First-principles data

Experiment gives CuBS2 (I-42d) an optical gap of 3.61 eV (at an unstated temperature, by diffuse reflectance, on a powder). With SCAN0, we obtain for CuBS2 [P2_1] a calculated direct band gap of 2.692 eV.
Calculations on MgSc2Pd3 [P4/mmm] with PET-OMat-S (machine-learned potential) (remark: without LO-TO splitting) yield a highest-frequency Γ mode without LO–TO splitting of 265 cm⁻¹.
When OsAs2 (Pnnm) is measured, the band gap is 0.9 eV (powder, 300 K, optical reflectance). Calculations on marcasite-type OsAs2 with HSE06 yield a calculated VBM–CBM gap of 1.26 eV.
Calculations on ordered Mg0.5Zn0.5Pt3 [Fm-3m] with PBEsol yield a resistivity ρ at 300 K of 13.8 μΩ cm.
Calculations on Rb2InBiI6 [R-3] with PET-MAD-S 1.6 (machine-learned potential) yield a cell volume per atom of 48.0 Å³ per atom.
Calculations on Hf2Ru [P-3m1] with HSE06 yield a lowest Γ-point phonon frequency excluding acoustic modes (imaginary reported as negative) of 77.25 cm⁻¹.
With r²SCAN, we obtain for Nb5W3 [P4/mmm] a cell volume per atom of 17.1 Å³ per atom.
Calculations on MgZr2Rh3 [P4/mmm] with PET-OMat-S (machine-learned potential) yield a lowest Γ-point phonon frequency excluding acoustic modes (imaginary reported as negative) of 77.35 cm⁻¹.